Computed values

Formula & Space group & System & experiment & Functional & Remark & Result \\
\hline
Nb$_{5}$MoSn$_{2}$ & P$\bar{4}$m2, tetragonal & vanadium-for-niobium substitution (site 1 of 2), 20% V & - & LDA & - & electronic density of states near the Fermi level (within about 0.4 eV) 1.026 states/eV per atom \\
orthorhombic zinc silicon nitride & - & iron-for-silicon substitution, 25% Fe & - & HLE16 & - & net spin magnetic moment per cell 4 Bohr magnetons; largest local spin magnetic moment μ$_{spin}$ 3.524 Bohr magnetons \\
Sn2Si6C7Ge & Cm & B substituting for C (site 2 of 7), 1 in 14 & - & r2SCAN & - & ΔE$_{sub}$ 0.05 eV \\
brownmillerite barium indium oxide & - & gallium-for-indium substitution (6-fold site), 1 in 8 & Ba2In2O5 (Ima2): optical gap 2.94 eV (at an unstated temperature, by diffuse reflectance spectroscopy, on a polycrystal) & PBEsol & - & calculated largest spacing between adjacent energy levels near the Fermi level 1.051 eV; calculated HOMO-LUMO gap 1.051 eV \\
Sr$_{2}$NbN$_{3}$ & C2/c, monoclinic & - & - & optB88-vdW & doubtful: it includes the strain energy of another functional's geometry & formation energy per atom -1.60 eV atom⁻¹ \\
cubic BaMoO$_{3}$ & - & manganese-for-molybdenum substitution, 1 in 8 & - & HSE06 & - & net spin magnetic moment per cell 10.67 Bohr magnetons; largest local spin magnetic moment μ$_{spin}$ 4.531 Bohr magnetons \\
LaYAgCu & F-43m & - & - & HSE06 & - & calculated band gap 0.00 eV \\
MgScCuZn & F-43m & neutral Zn-on-Cu antisite, 32-atom cell & - & r2SCAN & - & mean radial displacement of the defect's first coordination shell (positive outward) 0.028 Å; largest displacement of a host atom 0.030 Å \\